| Crystal | Symmetry | System | Functional | Remark | Result | lab value |
|---|---|---|---|---|---|---|
| CsRb3K2As2 | P3m1 | at 3 GPa | HISS | - | calculated Eg 1.0 eV | - |
| GaAlNP | P3m1 | - | r2SCAN | - | formation energy from the elements -0.6 eV/atom | - |
| trigonal Pb₃Zr₂HfO₉ | P3m1 | - | M06-SX | - | calculated minimum direct band gap 4.466 eV | - |
| tetragonal MgGa₂SnN₄ | I-42m | - | HSE12s | - | Debye temperature from elastic wave velocities 572.2 K | - |
| tetragonal SbTaO₄ | I4₁/a | - | r2SCAN | - | mass density 8.000 g cm⁻³; average nearest-neighbor distance 1.963 Å; cell parameter a 5.244 Å; length of lattice vector c 11.07 Å; average Sb-site bond length (8 nearest neighbors) 2.389 Å | SbTaO4 (stibiotantalite, Pna21): density 7.46 g/cm³ |
| tetragonal CdZnO₂ | P-4m2 | - | LDA | - | formation energy from the elements -1.4 eV/atom | - |
| monoclinic Cu₂SiS₃ | - | +3.6% uniaxial strain along [001], other dimensions held | LDA | - | calculated minimum direct band gap 0.856 eV | unstrained Cu2SiS3 (Cc): band gap 2.56 eV (powder) |
| rhombohedral NbTi₂Se₆ | R-3 | - | HSE06+D3(BJ) | - | calculated Eg 0.0 eV | - |
| tetragonal Ag₂Au | I4/mmm | - | EAM (force field) | - | lowest ω_opt(Γ) (< 0 if imaginary) 83.92 cm-1 | - |
| A15 Nb3Si | Pm-3n | +1% uniaxial strain along [110], other dimensions held | HSE06 | doubtful: the cells may differ in a second way, such as a distortion that only some of them made, so their differences needn't come from the stated change | DOS near EF (about ±0.2 eV) 0.903 states/eV per atom; energy difference ΔE with respect to the unstrained lattice -2.576 meV atom⁻¹; uniaxial stress σ (positive in tension) 2.245 GPa | - |
| tetragonal LuYInGa | P4mm | - | r2SCAN | doubtful | DOS near EF (about ±0.2 eV) 0.532 states/eV per atom; average Fermi velocity 4.810 10⁵ m/s | - |
| trigonal Mg₂Ga₂S₂Se₃ | P-3m1 | - | PET-OMat-S+D3(BJ) (machine-learned potential) | - | formation energy from the elements -1.0 eV/atom | - |
| CaHgBr2 | R-3m | - | GW (G0W0@HSE06) | - | calculated minimum direct band gap 6.317 eV | - |
| CuAu-I ordered InGaAs2 | P-4m2 | +3% uniaxial strain along [001] | SCAN+rVV10 | - | energy difference ΔE with respect to the unstrained lattice 5.050 meV atom⁻¹; uniaxial stress σ (positive in tension) 1.961 GPa | - |
| trigonal MnNi₂Pt₉ | P-3m1 | - | PBEsol+DMFT | - | maximum PM-phase persistent d-shell moment 3.953 μB; maximum equal-time d-shell moment 4.064 μB | - |
| tetragonal AlB₂N₂P | I-4m2 | - | PBEsol | without LO-TO splitting | highest-frequency Γ mode without LO–TO splitting 937 cm-1 | - |